{"compound": "Cd3Cu2P10", "space_group": "#160", "system": "under uniaxial strain of -1% in the [1-100] direction", "method": "WC", "calculated band gap [eV]": 0.8}
{"compound": "BaCdFeH6", "space_group": "F-43m", "method": "PBEsol", "calculated band gap [eV]": 1.5}
{"compound": "Ti3HfC2N2", "space_group": "#25", "system": "under uniaxial strain of +3% in the [010] direction", "method": "r²SCAN", "calculated band gap [eV]": 0.0}
{"compound": "InGaSe2Te", "space_group": "Cm", "method": "HSE06+D3(BJ)", "calculated band gap [eV]": 0.0}
{"compound": "B5P3As2", "space_group": "#160", "system": "under uniaxial strain of -3% in the [0001] direction", "method": "HSE06", "calculated band gap [eV]": 1.6}
{"compound": "GaTe", "system": "sheet", "method": "PBE+D3", "calculated band gap [eV]": 1.4}
{"compound": "KBiSn2O6", "space_group": "Amm2", "system": "-2% uniaxial strain along [010]", "method": "PBE", "calculated band gap [eV]": 1.0}
{"compound": "ZnCdMgSe3", "space_group": "#156", "system": "at the lattice parameters of MgCdZnS3", "method": "PBE", "calculated band gap [eV]": 1.4}
{"compound": "fct PtCo", "experiment": "PtCo (phase not stated): band gap = 0 eV (metallic, no gap)", "method": "rSCAN", "calculated band gap [eV]": 0.0}
{"compound": "TiHfSn2O6", "space_group": "#107", "system": "at the lattice parameters of Ge2HfTiO6", "method": "PBEsol", "calculated band gap [eV]": 1.4}
{"compound": "4H-silicon carbide", "system": "(0001) biaxial strain, ε = +2.4%", "experiment": "unstrained SiC (4H, P63mc): band gap = 3.2 eV (298 K)", "method": "PBEsol", "calculated band gap [eV]": 2.0}
{"compound": "HfZrO4", "space_group": "P21", "system": "+1.2% biaxial strain in the (001) plane", "method": "HSE06@PBE", "calculated band gap [eV]": 5.9}
{"compound": "PdCo3Te4", "space_group": "#10", "method": "PBE", "remark": "doubtful", "calculated band gap [eV]": 0.0}
{"compound": "HgTe", "space_group": "F-43m", "system": "at 2 GPa", "experiment": "HgTe (F-43m) at ambient pressure: band gap = 0 eV (a semimetal, at an unstated temperature)", "method": "PBEsol", "calculated band gap [eV]": 0.0}
{"compound": "Pb2BeS2Se", "space_group": "#156", "method": "PW91", "calculated band gap [eV]": 0.7}
{"compound": "ScRhLi2O4", "space_group": "#164", "system": "at the lattice parameters of Li2RhAlO4", "method": "GW (G0W0 from PBE)", "calculated band gap [eV]": 2.6}
{"compound": "MoWSe2Te2", "space_group": "#187", "system": "(0001) biaxial strain, ε = +1%", "method": "PBE+D3(BJ)", "calculated band gap [eV]": 0.4}
{"compound": "PbGeO3", "space_group": "Pm-3m", "system": "+2% uniaxial strain along [001], other dimensions held", "experiment": "PbGeO3 (phase not stated): optical gap = 3.94 eV (powder, nanostructure, flower-like microstructures of nanorods 100-300 nm wide, optical absorption edge)", "method": "vdW-DF-cx", "calculated band gap [eV]": 0.0}
{"compound": "alpha-quartz germanium dioxide", "space_group": "#152", "experiment": "band gap = 6.6 eV (hexagonal, quartz type)", "method": "PBE", "calculated band gap [eV]": 3.6}
{"compound": "HgCd2MgS4", "space_group": "#156", "method": "HSE06@PBE", "calculated band gap [eV]": 1.7}
{"compound": "Ga6PAs2Sb3", "space_group": "Pm", "system": "+0.75% uniaxial strain along [001]", "method": "vdW-DF-cx", "calculated band gap [eV]": 0.0}
{"compound": "PbCd2Se3", "space_group": "#119", "method": "HSE06", "calculated band gap [eV]": 1.6}
{"compound": "wurtzite InP", "space_group": "P63mc", "experiment": "InP (P63mc): band gap = 1.42 eV (nanostructure, 300 K, photoluminescence)", "method": "PBE", "calculated band gap [eV]": 0.5}
{"compound": "lithium bromide (LiBr)", "space_group": "#194", "system": "(10-10) biaxial strain, ε = -3%", "experiment": "unstrained LiBr (rock salt, Fm-3m): band gap = 7.6 eV (mostly low-temperature values)", "method": "PBE+SOC", "calculated band gap [eV]": 5.0}